First-principles data

- Ba6MgHg [I4/mmm]: r²SCAN mean atomic volume 53 Å^3/atom
- zircon-type ZrSiO$_{4}$, (110) biaxial strain, ε = +1%: rigid-ion Morse (force field) mean atomic volume 11 Å^3/atom; vs experimental value: unstrained ZrSiO4 (I41/amd): volume = 10.93 Å³/atom (diffraction)
- W$_{2}$Ir$_{6}$SiGe$_{3}$ [I4mm, No. 107]: GGA-PBEsol mean atomic volume 14 Å^3/atom
- Ta4Ni [I4/m]: vdW-DF2 mean atomic volume 18 Å^3/atom
- TaWMo$_{4}$RhIr [Pmm2, No. 25]: r²SCAN mean atomic volume 16 Å^3/atom
- CaTiMnP$_{2}$ [I$\bar{4}$m2, No. 119]: r²SCAN (remark: doubtful: it relaxed to a cell whose proportions differ from the given one's by over 8%) mean atomic volume 18 Å^3/atom
- NbZrInAl [P4mm]: r²SCAN mean atomic volume 19 Å^3/atom
- Ti$_{4}$CoAg$_{8}$Al$_{3}$ [P4/mmm, No. 123], at 8 gigapascals: HSE06 mean atomic volume 16 Å^3/atom